{"formula": "ZrPtS₄", "sg": "P3m1, #156", "xc": "PBE+D3(BJ)", "Voigt–Reuss–Hill shear modulus [GPa]": 27.01, "E_Hill [GPa]": 67.78, "C11 [GPa]": 157.7, "C12 [GPa]": 41.28, "C13 [GPa]": 16.46}
{"formula": "MgO", "sg": "P42/mnm", "case": "on the lattice of ZnO", "xc": "r²SCAN", "Voigt–Reuss–Hill shear modulus [GPa]": 41.25, "E_Hill [GPa]": 110.8, "C11 [GPa]": 135.2, "C12 [GPa]": 101.3, "C13 [GPa]": 97.95, "observed": "unstrained MgO (Fm-3m): Young's modulus 332 GPa (Kodak Irtran 5); unstrained MgO (cubic, Fm-3m): shear modulus 130.3 GPa"}
{"formula": "AgSe₃", "sg": "Im3̄m, #229", "xc": "GGA-PBE", "Voigt–Reuss–Hill shear modulus [GPa]": 29.29, "E_Hill [GPa]": 77.08, "C11 [GPa]": 139.6, "C12 [GPa]": 34.71, "C44 [GPa]": 19.42, "ν_VRH": 0.316}
{"formula": "In2PAs", "sg": "P-4m2", "xc": "GGA-PBEsol", "Voigt–Reuss–Hill shear modulus [GPa]": 28.84, "E_Hill [GPa]": 74.48, "C11 [GPa]": 104.5, "C12 [GPa]": 28.29, "C13 [GPa]": 46.55, "C33 [GPa]": 83.49}
{"formula": "CaTe₃", "sg": "P4/mmm, #123", "xc": "SevenNet-0 (machine-learned potential)", "Voigt–Reuss–Hill shear modulus [GPa]": 14.63, "E_Hill [GPa]": 39.17, "ν_VRH": 0.339, "v_L (polycrystal) [km s⁻¹]": 3.340, "transverse acoustic velocity v_T in polycrystalline form [km s⁻¹]": 1.650, "Debye temperature from elastic constants [K]": 172.5}
{"formula": "ZnSnO₃", "sg": "C2/m, #12", "xc": "MACE-MPA-0 (machine-learned potential)", "Voigt–Reuss–Hill shear modulus [GPa]": 60.68, "E_Hill [GPa]": 154.3}
{"formula": "Ag₂CdSiSe₄", "sg": "I4̄, #82", "xc": "PET-MAD-S 1.6 (machine-learned potential)", "Voigt–Reuss–Hill shear modulus [GPa]": 12.22, "E_Hill [GPa]": 33.95, "C11 [GPa]": 63.07, "C12 [GPa]": 46.79, "C13 [GPa]": 45.02, "C33 [GPa]": 57.81}
{"formula": "HfCoPt6", "sg": "P4/mmm", "xc": "SevenNet-l3i5 (machine-learned potential)", "Voigt–Reuss–Hill shear modulus [GPa]": 77.94, "E_Hill [GPa]": 210.7, "C11 [GPa]": 309.7, "C12 [GPa]": 197.8, "C13 [GPa]": 199.6, "C33 [GPa]": 312.7}
{"formula": "ordered Sc₀.₇₅In₀.₂₅N", "sg": "Pm3̄m, #221", "xc": "SevenNet-0 (machine-learned potential)", "Voigt–Reuss–Hill shear modulus [GPa]": 101.6, "E_Hill [GPa]": 260.7, "C11 [GPa]": 324.8, "C12 [GPa]": 138.3, "C44 [GPa]": 107.5}
{"formula": "zinc-blende ScN", "xc": "GGA-PBE", "Voigt–Reuss–Hill shear modulus [GPa]": 45.07, "E_Hill [GPa]": 122.2, "E − E_rocksalt [meV per atom]": 303.2, "ν_VRH": 0.355, "v_L (polycrystal) [km s⁻¹]": 7.753}
{"formula": "HfSSe", "sg": "P3m1, #156", "xc": "MACE-MPA-0+D3(BJ) (machine-learned potential)", "Voigt–Reuss–Hill shear modulus [GPa]": 25.03, "E_Hill [GPa]": 60.94, "C11 [GPa]": 132.4, "C12 [GPa]": 22.54, "C13 [GPa]": 7.53, "C33 [GPa]": 39.82}
{"formula": "NaNbO₂", "sg": "P6₃/mmc, #194", "xc": "PET-OMat-S (machine-learned potential)", "Voigt–Reuss–Hill shear modulus [GPa]": 88.92, "E_Hill [GPa]": 219.3, "C11 [GPa]": 343.3, "C12 [GPa]": 77.38, "C13 [GPa]": 23.73, "C33 [GPa]": 306.0}
{"formula": "MgSnN2", "sg": "R3m", "xc": "MACE-MPA-0 (machine-learned potential)", "Voigt–Reuss–Hill shear modulus [GPa]": 56.62, "E_Hill [GPa]": 148.2, "C11 [GPa]": 219.8, "C12 [GPa]": 91.66, "C13 [GPa]": 70.20, "C33 [GPa]": 258.3}
{"formula": "AlN", "xc": "GGA-PBE", "Voigt–Reuss–Hill shear modulus [GPa]": 121.4, "E_Hill [GPa]": 301.5, "C11 [GPa]": 375.3, "C12 [GPa]": 127.8, "C13 [GPa]": 97.59, "observed": "shear modulus 127 GPa (ceramic, hot pressed, 1% porosity), Young's modulus 345 GPa (298 K), C11 410 GPa (wurtzite, 300 K), C12 148.4 GPa (wurtzite), C13 99 GPa"}
{"formula": "PbSiGe2", "sg": "P1", "case": "P1 order with 58% unlike pairs", "xc": "PET-OMat-S (machine-learned potential)", "Voigt–Reuss–Hill shear modulus [GPa]": 26.43, "E_Hill [GPa]": 67.10, "maximum zone-centre vibrational frequency of the computational cell [1/cm]": 357.4, "ΔE relative to the Cm configuration [meV per atom]": 18.02, "ν_VRH": 0.269, "v_L (polycrystal) [km s⁻¹]": 3.791}
{"formula": "Sc4AlN5", "sg": "I4/mmm", "xc": "GGA-PBE", "Voigt–Reuss–Hill shear modulus [GPa]": 155.3, "E_Hill [GPa]": 370.3, "C11 [GPa]": 414.6, "C12 [GPa]": 64.84, "C13 [GPa]": 117.0, "C33 [GPa]": 380.1}
{"formula": "ZnSnCSe", "sg": "I2₁2₁2₁, #24", "xc": "PBE+D3", "Voigt–Reuss–Hill shear modulus [GPa]": 37.06, "E_Hill [GPa]": 95.98}
{"formula": "wurtzite ZnTe", "sg": "P63mc", "xc": "PET-MAD-S 1.6 (machine-learned potential)", "Voigt–Reuss–Hill shear modulus [GPa]": 24.05, "E_Hill [GPa]": 61.62, "C11 [GPa]": 81.39, "C12 [GPa]": 33.19, "C13 [GPa]": 24.53, "C33 [GPa]": 95.07, "observed": "ZnTe (F-43m): shear modulus 23 GPa (polycrystal, 298 K), Young's modulus 61.3 GPa (bulk sample, nanoindentation)"}
{"formula": "ordered InGa₀.₅Al₀.₅S₃", "sg": "R3, #146", "xc": "MACE-MPA-0 (machine-learned potential)", "Voigt–Reuss–Hill shear modulus [GPa]": 26.06, "E_Hill [GPa]": 70.55, "C11 [GPa]": 127.3, "C12 [GPa]": 72.38, "C13 [GPa]": 49.01, "C33 [GPa]": 128.3}
{"formula": "Zr10Pb7", "sg": "P-31m", "xc": "PET-OMat-S (machine-learned potential)", "Voigt–Reuss–Hill shear modulus [GPa]": 50.37, "E_Hill [GPa]": 128.4, "C11 [GPa]": 169.4, "C12 [GPa]": 63.55, "C13 [GPa]": 52.34, "C33 [GPa]": 180.9}
{"formula": "AuGaSe₂", "sg": "R3m, #160", "xc": "MACE-MPA-0 (machine-learned potential)", "Voigt–Reuss–Hill shear modulus [GPa]": 8.09, "E_Hill [GPa]": 22.44, "C11 [GPa]": 74.63, "C12 [GPa]": 61.66, "C13 [GPa]": 10.82, "C33 [GPa]": 33.02}
{"formula": "Sn5C4Ge", "sg": "R3m", "xc": "PET-OMAD-S (machine-learned potential)", "remark": "doubtful: it relaxed to a cell whose proportions differ from the given one's by over 8%", "Voigt–Reuss–Hill shear modulus [GPa]": 42.21, "E_Hill [GPa]": 111.3, "C11 [GPa]": 164.5, "C12 [GPa]": 65.27, "C13 [GPa]": 73.41, "C33 [GPa]": 168.2}
{"formula": "thiospinel FeCo₂S₄", "xc": "MACE-MPA-0 (machine-learned potential)", "Voigt–Reuss–Hill shear modulus [GPa]": 64.19, "E_Hill [GPa]": 168.8, "C11 [GPa]": 258.3, "C12 [GPa]": 98.78, "C44 [GPa]": 55.49, "ν_VRH": 0.315}
{"formula": "Ba₂ScTaO₆", "sg": "P4/mmm, #123", "xc": "PET-OMat-S (machine-learned potential)", "Voigt–Reuss–Hill shear modulus [GPa]": 90.72, "E_Hill [GPa]": 224.2, "C11 [GPa]": 288.2, "C12 [GPa]": 84.82, "C13 [GPa]": 78.31, "C33 [GPa]": 223.3}
{"formula": "PtCu₂Al", "sg": "R3̄m, #166", "xc": "EAM (force field)", "remark": "doubtful: it relaxed to a cell whose proportions differ from the given one's by over 8%", "Voigt–Reuss–Hill shear modulus [GPa]": 35.48, "E_Hill [GPa]": 96.38, "C11 [GPa]": 185.1, "C12 [GPa]": 97.47, "C13 [GPa]": 68.01, "C33 [GPa]": 185.9}
{"formula": "Lu₂HfSiO₇", "sg": "Cm, #8", "xc": "SevenNet-0 (machine-learned potential)", "Voigt–Reuss–Hill shear modulus [GPa]": 45.92, "E_Hill [GPa]": 122.2, "ν_VRH": 0.330, "v_L (polycrystal) [km s⁻¹]": 5.044, "transverse acoustic velocity v_T in polycrystalline form [km s⁻¹]": 2.541, "Debye temperature from elastic constants [K]": 350.4}
{"formula": "ordered Ga₀.₅Al₀.₅As", "sg": "P3m1, #156", "xc": "GGA-PBE", "Voigt–Reuss–Hill shear modulus [GPa]": 39.34, "E_Hill [GPa]": 97.83, "C11 [GPa]": 121.4, "C12 [GPa]": 40.55, "C13 [GPa]": 27.45}
{"formula": "rock-salt CrN", "xc": "DFT-LDA", "remark": "not the ground state; doubtful", "Voigt–Reuss–Hill shear modulus [GPa]": 119.5, "E_Hill [GPa]": 320.1, "C11 [GPa]": 619.1, "C12 [GPa]": 187.4, "C44 [GPa]": 78.69, "ν_VRH": 0.339, "observed": "Young's modulus 400 GPa (298 K); CrN (Fm-3m): C11 540 GPa (film, X-ray diffraction strain analysis of a polycrystalline coating), Poisson's ratio 0.22 (film)"}
{"formula": "CaZn₂Ga₂", "sg": "P4/nmm, #129", "xc": "PET-OMAD-S (machine-learned potential)", "Voigt–Reuss–Hill shear modulus [GPa]": 30.88, "E_Hill [GPa]": 79.07, "C11 [GPa]": 91.27, "C12 [GPa]": 31.73, "C13 [GPa]": 50.20, "C33 [GPa]": 98.38}
{"formula": "ordered Ta₀.₅Nb₀.₅O₂", "sg": "P4̄2₁m, #113", "xc": "MACE-MPA-0 (machine-learned potential)", "Voigt–Reuss–Hill shear modulus [GPa]": 73.52, "E_Hill [GPa]": 200.8, "C11 [GPa]": 307.5, "C12 [GPa]": 222.5, "C13 [GPa]": 209.3, "C33 [GPa]": 349.6}
{"formula": "Ga3AlBi4", "sg": "R3m", "xc": "PET-OMAD-S (machine-learned potential)", "Voigt–Reuss–Hill shear modulus [GPa]": 16.88, "E_Hill [GPa]": 44.39, "C11 [GPa]": 67.05, "C12 [GPa]": 28.67, "C13 [GPa]": 24.40, "C33 [GPa]": 70.70}
{"formula": "In4Bi3Sb", "sg": "P-43m", "xc": "r²SCAN+D3(BJ)-ATM", "Voigt–Reuss–Hill shear modulus [GPa]": 17.04, "E_Hill [GPa]": 44.68, "C11 [GPa]": 54.66, "C12 [GPa]": 31.81, "C44 [GPa]": 22.27, "ν_VRH": 0.311}